Calculations on manganese(II) titanate-I with DFT-PBEsol yield a mean atomic volume of 10.6 Å³/atom. Measurements on it find a volume of 10.89 Å³/atom (diffraction).
With DFT-PBE, we obtain for NiMoSi (F-43m, cubic) a mean atomic volume of 14.6 Å³/atom.
Calculations on TiZrBa2O6 (P4/mmm, tetragonal) (+2% uniaxial strain along [001]) with PET-MAD-S 1.6+D3(BJ) (machine-learned potential) yield a mean atomic volume of 13.8 Å³/atom.
Calculations on H2TiTeO6 (R-3) with DFT-PBE yield a mean atomic volume of 8.7 Å³/atom.
With Stillinger-Weber (force field), we obtain for Zn3S2Se (P3m1) a mean atomic volume of 20.8 Å³/atom.
With PET-OMat-S (machine-learned potential), we obtain for CdMgS2 (R-3m, rhombohedral) (-1.5% biaxial strain in the (0001) plane) a mean atomic volume of 19.0 Å³/atom.
Calculations on TiSiSe4 (P2, monoclinic) with LDA+U (remark: doubtful: it relaxed to a cell whose proportions differ from the given one's by over 8%) yield a mean atomic volume of 34.1 Å³/atom.
Calculations on fluorite titania (Fm-3m, cubic) (at 6 GPa) with DFT (LDA) yield a mean atomic volume of 8.7 Å³/atom. As measured, TiO2 (P42/mnm) at ambient pressure has a volume of 10.41 Å³/atom (diffraction).
With DFT-PBE, we obtain for WTa3C4 (C2/m, monoclinic) (+3% biaxial strain in the (001) plane) a mean atomic volume of 11.5 Å³/atom.
With MACE-MPA-0 (machine-learned potential), we obtain for TaNb5C6 (P-6) a mean atomic volume of 12.4 Å³/atom.
With MACE-MPA-0 (machine-learned potential), we obtain for Ga6P5As (P3m1, trigonal) a mean atomic volume of 21.3 Å³/atom.
With PET-OMAD-S (machine-learned potential), we obtain for Ga2Zr3 (P4/mbm, tetragonal) a mean atomic volume of 19.4 Å³/atom. In experiments on it, the volume is 19.94 Å³/atom (diffraction).
Calculations on ZnMgTe2 (P3m1, trigonal) with SevenNet-0 (machine-learned potential) yield a mean atomic volume of 32.0 Å³/atom.
Calculations on Li5NCl2 (R-3m, rhombohedral) with rSCAN yield a mean atomic volume of 13.5 Å³/atom.
Calculations on ZnPbSe2 (R-3m, rhombohedral) (-1.2% biaxial strain in the (0001) plane) with revPBE+D3(BJ) yield a mean atomic volume of 22.7 Å³/atom.
Calculations on CsCl-type RuTi with rSCAN yield a mean atomic volume of 14.4 Å³/atom. In experiments on it, the volume is 14.42 Å³/atom (diffraction).
With DFT-PBEsol, we obtain for Sn7Si (P3m1, trigonal) (+1.5% biaxial strain in the (10-10) plane) a mean atomic volume of 33.6 Å³/atom.
Calculations on cuprostibite (dicopper antimonide) (+1.5% biaxial strain in the (001) plane) with PET-OMAD-S (machine-learned potential) yield a mean atomic volume of 16.0 Å³/atom. In the lab, unstrained Cu2Sb (P4/nmm) shows a volume of 16.28 Å³/atom (diffraction).
Calculations on Zn3Mg4O7 (R-3m, rhombohedral) (R-3m order with 14% unlike pairs) with DFT-PBEsol yield a mean atomic volume of 9.5 Å³/atom.
With PET-OMat-S (machine-learned potential), we obtain for ZnPtOSe (R3m, rhombohedral) a mean atomic volume of 15.8 Å³/atom.
With DFT-PBEsol, we obtain for Nb3Sn (P63/mmc) a mean atomic volume of 18.4 Å³/atom. Experimentally, Nb3Sn (Pm-3n) has a volume of 18.49 Å³/atom (diffraction).
Calculations on AlIn4N2As3 (C2, monoclinic) with DFT-PBEsol yield a mean atomic volume of 20.8 Å³/atom.
With MACE-MPA-0 (machine-learned potential), we obtain for Cd5MgO6 (Cm, monoclinic) a mean atomic volume of 16.1 Å³/atom.
Calculations on CuCo (R-3m, rhombohedral) (at 10 GPa) with EAM (force field) yield a mean atomic volume of 10.8 Å³/atom.
With SevenNet-l3i5 (machine-learned potential), we obtain for ZnCuO2 (P-4m2, tetragonal) a mean atomic volume of 12.1 Å³/atom.
With DFT (r2SCAN), we obtain for RhRu2 (C2/c, monoclinic) (-2.4% uniaxial strain along [001]) a mean atomic volume of 13.5 Å³/atom.
With PET-MAD-S 1.6 (machine-learned potential), we obtain for Na9Sn4 (Cmcm) (+1% biaxial strain in the (001) plane) a mean atomic volume of 28.3 Å³/atom. Experiment gives unstrained Na9Sn4 (Cmcm) a volume of 28.99 Å³/atom (diffraction).
Calculations on paraelectric lithium tantalate (+3% biaxial strain in the (0001) plane) with PET-OMat-S+D3(BJ) (machine-learned potential) yield a mean atomic volume of 11.1 Å³/atom. As measured, unstrained LiTaO3 (R3c) has a volume of 10.57 Å³/atom (293 K, diffraction).
With PBE+D3(BJ), we obtain for SnHfS2Te2 (P3m1, trigonal) (+1% biaxial strain in the (0001) plane) a mean atomic volume of 26.6 Å³/atom.
With optB86b-vdW, we obtain for AlBN2 (P-6m2) a mean atomic volume of 11.1 Å³/atom.
With DFT (LDA), we obtain for CdCl2 (R-3m) (+0.75% uniaxial strain along [1-100]) a mean atomic volume of 23.2 Å³/atom. Experiment gives unstrained CdCl2 (R-3m) a volume of 24.94 Å³/atom (diffraction).
With DFT (LDA), we obtain for AlBAs2 (P-3m1, trigonal) a mean atomic volume of 15.4 Å³/atom.